Computed values

Pd4Al (P213)
functional: r2SCAN
bulk modulus: 177 GPa

Ni$_{12}$Zn$_3$Al (No. 123)
functional: r2SCAN
bulk modulus: 195 GPa

HoCd$_2$ (No. 191)
functional: r2SCAN
bulk modulus: 64 GPa

Sc$_5$P$_4$Se (No. 87)
functional: r2SCAN
bulk modulus: 101 GPa

AgIn$_2$SbTe$_2$ (No. 36)
functional: r²SCAN+rVV10
bulk modulus: 40 GPa

D024 HfPd3 (P63/mmc)
functional: r2SCAN
bulk modulus: 196 GPa

Zr$_4$Ir$_7$Ga$_6$ (No. 229)
functional: r2SCAN
bulk modulus: 205 GPa

LaRhPN (No. 129)
functional: r2SCAN
bulk modulus: 167 GPa

CuH$_2$C$_{10}$O$_4$F$_{12}$ (No. 2)
functional: r²SCAN+rVV10
bulk modulus: 13 GPa

Zr$_2$WPd (No. 123)
functional: r2SCAN
bulk modulus: 157 GPa

SrPd4Si4 (I4/m)
functional: r2SCAN
bulk modulus: 118 GPa

Ba$_3$SrBiO$_6$ (No. 148)
functional: r2SCAN
bulk modulus: 78 GPa

Cs$_2$Zr(IO$_3$)$_6$ (No. 148)
functional: r2SCAN
bulk modulus: 24 GPa

Sr$_2$Ag$_2$ZrS$_5$ (No. 12)
functional: r2SCAN
bulk modulus: 67 GPa

Hf$_4$FeCu (No. 123)
functional: r2SCAN
bulk modulus: 124 GPa

orthorhombic-I hafnium dioxide (No. 61)
functional: r2SCAN
bulk modulus: 240 GPa
measured: bulk modulus 220 GPa (at room temperature, by x-ray diffraction under pressure)

Hf$_3$CuAu$_2$Al$_3$ (No. 189)
functional: r2SCAN
bulk modulus: 149 GPa

ScHf$_2$NbN$_4$ (No. 10)
functional: r2SCAN
bulk modulus: 268 GPa

Y$_3$RhIn$_3$Sn$_2$ (No. 189)
functional: r2SCAN
bulk modulus: 78 GPa

HfZr$_5$Zn$_6$ (No. 65)
functional: r2SCAN
bulk modulus: 116 GPa

Mo$_2$Cu$_3$Ga$_8$ (No. 220)
functional: r2SCAN
bulk modulus: 117 GPa

BaCu2SiSe3S (P1)
functional: r²SCAN+rVV10
bulk modulus: 40 GPa

Mn$_3$Cr(PO$_4$)$_6$ (No. 146)
functional: r²SCAN+U
bulk modulus: 75 GPa

Ca$_3$Zn$_2$Sn (No. 65)
functional: r2SCAN
bulk modulus: 38 GPa